Simulation summary

In experiments on PbS (Fm-3m), the volume is 26.15 Å³/atom (diffraction). GGA-PBE predicts that rock-salt PbS has an atomic volume of 27.0 A^3/atom.